Measurements on unstrained In1 P1 (F-43m) find a volume of 25.03 Å³/atom (diffraction). We ran PET-OMat-S+D3(BJ) (machine-learned potential) on In1 P1 (+2% biaxial strain in the (001) plane) and found that its volume is 26.0 Å³/atom.

We ran PBE on Si2GeSn (P3m1) (-1.6% uniaxial strain along [11-20]) and found that its volume is 24.7 Å³/atom.

When Ba1 O6 Pb1 Zr2 (I4mm, no. 107) (-0.8% biaxial strain in the (001) plane) is calculated with PET-OMAD-S (machine-learned potential), the volume is 14.4 Å³/atom.

We ran PBE on Li2 O4 Pb1 Ti1 (I-4m2, no. 119) and found that its volume is 12.7 Å³/atom.